{"compound": "Ta2MoCd", "space_group": "Fm-3m, no. 225", "method": "r2SCAN", "volume [Å^3/atom]": 17.7}
{"compound": "LiRhPtBi", "space_group": "F-43m, no. 216", "system": "on the lattice of LiRhCuBi", "method": "PBEsol", "average nearest-neighbour interatomic distance [Å]": 2.738, "average nearest-neighbor distance at the 8-coordinate Pt site [Å]": 2.738}
{"compound": "Ta2Nb3N5", "space_group": "C2/m, no. 12", "method": "SevenNet-l3i5 (machine-learned potential)", "volume [Å^3/atom]": 11.0}
{"compound": "Cr3Se4", "space_group": "C2/m, no. 12", "system": "on the lattice of Ni3Se4", "method": "r2SCAN", "near-Fermi-level density of states (DOS, window half-width ≈ 0.2 eV) [states/eV per atom]": 0.312, "spin polarisation in the vicinity of the Fermi level [%]": 76.64, "largest local magnetic moment (spin contribution) [Bohr magnetons]": 2.957}
{"compound": "Li3Fe3NbO8", "space_group": "R-3m", "system": "+0.75% uniaxial strain along [0001]", "method": "PBE", "mean strain normal to the load axis [%]": -0.089}
{"compound": "Sr2HfSnO6", "space_group": "Fm-3m, no. 225", "method": "SevenNet-0 (machine-learned potential)", "volume [Å^3/atom]": 14.0}
{"compound": "WTi3O8", "space_group": "C2/m", "system": "+2% biaxial strain in the (001) plane", "method": "LDA", "remark": "doubtful", "E(ε) − E(0) [meV/atom]": 7.219, "mean in-plane stress (negative in compression) [GPa]": 5.764}
{"compound": "InGaSc2N4", "space_group": "R3m, no. 160", "system": "+3% biaxial strain in the (0001) plane, other dimensions held", "method": "PBE", "average nearest-neighbour interatomic distance [Å]": 2.102, "shortest Ga–X distance (X in the first shell) [Å]": 1.969, "longest Ga bond length in the first coordination shell [Å]": 2.132}
{"compound": "NiCuAl5", "space_group": "R3m", "method": "PBEsol", "enthalpy of formation [eV/atom]": -0.16}
{"compound": "Ag4CuNiIn2", "space_group": "Pmm2", "method": "MACE-MPA-0 (machine-learned potential)", "minimum optical phonon frequency ω_min at the Γ point (imaginary modes negative) [cm-1]": 48.74}
{"compound": "cubic K2SnBr6", "space_group": "Fm-3m", "system": "+1.6% biaxial strain in the (001) plane", "method": "PBE0@PBE", "calculated Eg [eV]": 2.99}
{"compound": "CrWSb2", "space_group": "P-3m1", "method": "PBEsol", "magnetic moment per atom [Bohr magnetons per atom]": 0.93}
{"compound": "TiTa", "space_group": "Pm-3m", "method": "rev-vdW-DF2", "calculated Eg [eV]": 0.00}
{"compound": "BST50", "space_group": "Fm-3m, no. 225", "system": "+0.75% uniaxial strain along [111]", "method": "PBEsol", "remark": "doubtful", "directional harmonic mean hole mass ⟨1/mh*⟩⁻¹ [mₑ]": 1.131}
{"compound": "zinc-blende gallium arsenide", "method": "PBE+D3(BJ)", "volume [Å^3/atom]": 22.9, "experimental value": "volume 22.59 Å³/atom (diffraction)"}
{"compound": "half-Heusler ZrPtSn", "method": "LDA", "calculated minimum direct band gap [eV]": 1.572}